DFT results

DFT (r2SCAN) predicts that CdGeO3 ilmenite [R-3] has a volume of 11.3 Å³/atom. In the lab, CdGeO3 (C2/c) shows a volume of 13.41 Å³/atom (diffraction).